Computed values

| crystal | space group | case | experimental value | method | remark | result |
|---|---|---|---|---|---|---|
| Y$_2$AlBN$_4$ | Cm, no. 8 | - | - | GGA-PBE | - | calculated smallest direct gap 2.204 eV |
| Cs2TaNbO6 | P4/mmm | - | - | GGA-PBE | doubtful: it includes the strain energy of another functional's geometry | formation energy -2.3 eV/atom |
| NbMnCoAl | F-43m | -1% biaxial strain in the (001) plane | - | GGA-PBEsol | - | density 7.699 g/cm³; mean distance to the nearest neighbour 2.539 Å; shortest distance from Co to its first shell of neighbours 2.539 Å; longest distance from Co to its first shell of neighbours 2.539 Å; strain normal to the (001) plane 0.801 % |
| CsCl-type InRh | Pm-3m, no. 221 | - | - | GGA-PBE | - | density of states within about 0.2 eV of the Fermi level 0.553 states/eV per atom; mean Fermi velocity 3.887 10⁵ m/s |
| cubic CaTiO3 | Pm-3m | at 12 GPa | CaTiO3 (Pnma) at ambient pressure: volume = 11.18 Å³/atom (diffraction) | r²SCAN | - | volume 11 Å³/atom |
| VPtSSe3 | P3m1 | - | - | PBE+D3(BJ) | - | lattice constant a 3.581 Å; lattice constant c 10.48 Å; density 7.350 g/cm³; mean distance to the nearest neighbour 2.470 Å; shortest distance from Pt to its first shell of neighbours 2.487 Å; longest distance from Pt to its first shell of neighbours 2.493 Å |
| BiSb3Te6 | - | sheet | - | PBE+D3 | - | calculated band gap 0.6 eV |
| wurtzite MgO | P6$_3$mc, no. 186 | - | - | WC | doubtful: it includes the strain energy of another functional's geometry | energy relative to the rocksalt structure 114.8 meV/atom |
| K$_2$TaNbO$_6$ | P4/mmm, no. 123 | +3.6% shear strain between [001] and [100] | - | GGA-PBE | doubtful: it includes the strain energy of another functional's geometry | energy relative to the unstrained cell 5.453 meV/atom |
| 2H-SiC | P6$_3$mc, no. 186 | - | band gap = 3.3 eV (2H) | HSE06@PBE | - | calculated band gap 3.2 eV |
| NbW$_2$Mo$_3$S$_6$Se$_6$ | P-62m, no. 189 | -3% uniaxial strain along [0001] | - | rev-vdW-DF2 | - | calculated band gap 0.0 eV |
| Bi2AlFeO6 | R3 | +3% uniaxial strain along [0001] | - | MACE-MPA-0 (machine-learned potential) | not the ground state | volume 13 Å³/atom |
| Pb$_4$SSe$_2$Te | Pmm2, no. 25 | -1.5% biaxial strain in the (001) plane | - | rev-vdW-DF2 | doubtful: the gap is so narrow that the bands may be inverted | hole mass (harmonic mean over directions) 0.173 m_e |
| rock-salt LiBr | - | - | volume = 20.81 Å³/atom (diffraction) | GGA-PBEsol | - | volume 20 Å³/atom |
| MgSnCSe | R3m, no. 160 | -0.8% uniaxial strain along [11-20] | - | LDA | - | energy relative to the unstrained cell 0.265 meV/atom; uniaxial stress, positive in tension -0.515 GPa |
| SmLaSb2Te2 | P4mm | +1.5% biaxial strain in the (100) plane, other dimensions held | - | GGA-PBEsol | - | density of states within about 0.2 eV of the Fermi level 1.515 states/eV per atom; spin polarisation near the Fermi level 83.26 %; largest spin moment on one atom 5.330 μB; energy relative to the unstrained cell 4.863 meV/atom; mean in-plane stress, positive in tension 1.741 GPa |